DFT results

Crystal & Symmetry & Case & Functional & Remark & Result & experimental value \\
\hline
zirconium platinum bismuth antimonide Zr$_6$PtBiSb & P$\bar{6}$, No. 174 & - & r2SCAN meta-GGA & - & volume 22.4 A^3/atom & - \\
Au-Cu compound AuCu & Pm$\bar{3}$m, No. 221 & - & HSE06 hybrid DFT & - & volume 14.8 A^3/atom & AuCu (P4/mmm): volume 14.39 Å³/atom (diffraction) \\
cesium cadmium phosphide CsCdP & P4/nmm, No. 129 & - & HSE06 hybrid DFT & - & formation enthalpy -0.40 eV/atom & - \\
Sc$_2$O$_2$Se & P$\bar{3}$m1, No. 164 & - & MACE-MPA-0 (machine-learned potential) & without LO-TO splitting & highest Γ-point phonon frequency 441 cm^-1 & - \\
BaAgAu2Ga & I-4m2 & - & r2SCAN+D3(BJ)-ATM+SOC & - & density of states N(E) averaged over approximately E$_F$ ± 0.2 eV 0.396 states/eV per atom & - \\
W-Co compound WCo & P4/mmm, No. 123 & - & SG4 & - & basal-plane ρλ 7.264 10⁻¹⁶ Ω m²; c-axis resistivity–mean free path product 8.887 10⁻¹⁶ Ω m² & - \\
cesium gallium telluride CsGaTe$_2$ & P$\bar{1}$, No. 2 & - & WC & doubtful: it includes the strain energy of another functional's geometry & relative energy vs. the C2/c polymorph 2.88 meV atom⁻¹ & - \\
BaCu2P2 & I4/mmm & - & MS1 & - & formation enthalpy -0.52 eV/atom & - \\
LiSrCuF6 & P312 & - & r2SCAN+D4 & - & electron effective mass m* 4.83 m₀ & - \\
strontium calcium ruthenium oxide Sr$_2$CaRuO$_6$ & I4/m, No. 87 & - & GGA-PBEsol & - & lowest optical-branch frequency at the BZ center (negative for an imaginary mode) -53.47 cm^-1 & - \\
Cd$_6$TeS$_4$Se & Cm, No. 8 & - & Stillinger-Weber (force field) & - & K$_0$ 56 GPa & - \\
Mn-Al-Sn compound MnAlSn & Pnma, No. 62 & -0.8% (001) biaxial strain & GGA-PBEsol & - & volume 15.1 A^3/atom & - \\